{"formula": "anti-ThCr2Si2-type BiLa₂O₂", "case": "Pb-on-Bi substitution, 1 in 5", "xc": "r2SCAN", "DOS within ~0.4 eV of EF [states/eV per atom]": 0.200}
{"formula": "C₂SiTi(101̄0)", "sg": "P6₃mc", "case": "11.2 Å film", "xc": "LDA", "remark": "doubtful: it includes the strain energy of another functional's geometry", "surface energy σ [J m⁻²]": 2.33}
{"formula": "Se₆Sn₂Ti", "sg": "P3̄m1", "case": "In-on-Sn substitution, 1 in 8", "xc": "PBE+D3(BJ)", "remark": "doubtful", "total magnetic moment per cell [μB]": 0.985}
{"formula": "fluorite-type BaCl₂", "case": "K-on-Ba substitution, 12.5% K", "xc": "PBEsol", "remark": "doubtful", "total magnetic moment per cell [μB]": 0.293, "largest local spin magnetic moment μ_spin [μB]": 0.024}
{"formula": "cuprite (Cu₂O)", "case": "(111) slab, 12.2 Å film", "xc": "PBEsol", "EA [eV]": 4.33, "lab value": "Cu2O (cuprite, Pn-3m): electron affinity 3.2 eV"}
{"formula": "N₄Sc₃Ti", "sg": "Pm3̄m", "xc": "MACE-MPA-0 (machine-learned potential)", "V/N [A^3/atom]": 10.9}
{"formula": "AlBi₂O₆Sc", "sg": "R3", "case": "neutral Li at an interstitial site, 40-atom cell, from the pure elements", "xc": "PET-OMat-S (machine-learned potential)", "E_f [eV]": 0.05}
{"formula": "CoFe₂Ni(001)", "sg": "Cmcm", "case": "8.1 Å film", "xc": "r2SCAN", "workfunction [eV]": 4.85}
{"formula": "B2NP", "sg": "P3m1", "case": "neutral N-on-P antisite, 36-atom cell, from the pure elements", "xc": "LDA", "remark": "doubtful: it includes the strain energy of another functional's geometry", "E_f [eV]": -2.64}
{"formula": "FeB-type NiY(010)", "case": "8.1 Å film", "xc": "PBEsol", "mean NN distance [angstrom]": 2.545, "height difference between the highest and lowest nuclei in the film [angstrom]": 6.012, "shortest interatomic contact [angstrom]": 2.348}
{"formula": "YNiC2", "sg": "Amm2", "xc": "PBEsol", "formation energy from the elements [eV per atom]": -0.40}
{"formula": "D03 Fe3Co", "sg": "Fm-3m", "xc": "PBEsol", "theoretical density [g/cm³]": 8.561, "mean NN distance [angstrom]": 2.425, "lattice parameter a [angstrom]": 5.601, "average distance from Fe to its 8 nearest neighbors [angstrom]": 2.425, "average distance from Co to its 8 nearest neighbors [angstrom]": 2.425}
{"formula": "C15 HfFe2", "sg": "Fd-3m", "xc": "PBE", "lattice parameter a [angstrom]": 6.992, "lab value": "a = 7.028 Å (C15, 298 K)"}
{"formula": "Sb2SeTe2", "sg": "R-3m", "case": "sheet, 3 layers", "xc": "LDA", "remark": "doubtful", "E_vac − E_VBM [eV]": 4.78}
{"formula": "In₃Ni₂(0001)", "sg": "P3̄m1", "case": "21.5 Å film", "xc": "PBEsol", "calculated band-gap energy [eV]": 0.00}
{"formula": "Al₂Ru", "sg": "I4/mmm", "case": "neutral Ru-on-Al antisite, 27-atom cell", "xc": "PBE", "average nearest-neighbor outward relaxation at the defect site [angstrom]": -0.009, "largest displacement of a host atom [angstrom]": 0.286}
{"formula": "GeTeZr(100)", "sg": "P4/nmm", "case": "9.6 Å film", "xc": "r2SCAN", "surface energy σ [J m⁻²]": 1.26}
{"formula": "Mg4ZrN4", "sg": "P-43m", "case": "Na substituting for Mg (site 2 of 2), 1 in 16", "xc": "MACE-MPA-0 (machine-learned potential)", "substitution energy [eV]": 1.64}
{"formula": "BiI₄Li(110)", "sg": "Imma", "case": "9.4 Å film", "xc": "PBEsol", "E_vac − E_VBM [eV]": 5.90}
{"formula": "ordered Ge₀.₇₅Si₀.₂₅", "sg": "P3m1", "case": "neutral Cu at an interstitial site, 36-atom cell, Ge-rich", "xc": "PBE", "E_f [eV]": 1.41}
{"formula": "GeSi3", "sg": "Pmma", "xc": "r2SCAN", "lattice parameter a [angstrom]": 3.884, "lattice parameter b [angstrom]": 3.884, "lattice constant c [angstrom]": 10.97}
{"formula": "AsSSb₃Se₃Te₂", "sg": "Cm", "case": "Ge-on-Sb substitution (next to 2 S, 2 Se and 1 Te), 1 in 9", "xc": "PBE", "remark": "doubtful: it includes the strain energy of another functional's geometry", "substitution energy [eV]": 0.35}
{"formula": "CaO₆SrTi₂", "sg": "Fm3̄m", "xc": "LAK", "V/N [A^3/atom]": 12.0}
{"formula": "BaCuO₃Sr", "sg": "Imm2", "xc": "PBE", "remark": "doubtful: it includes the strain energy of another functional's geometry", "formation energy from the elements [eV per atom]": -2.06}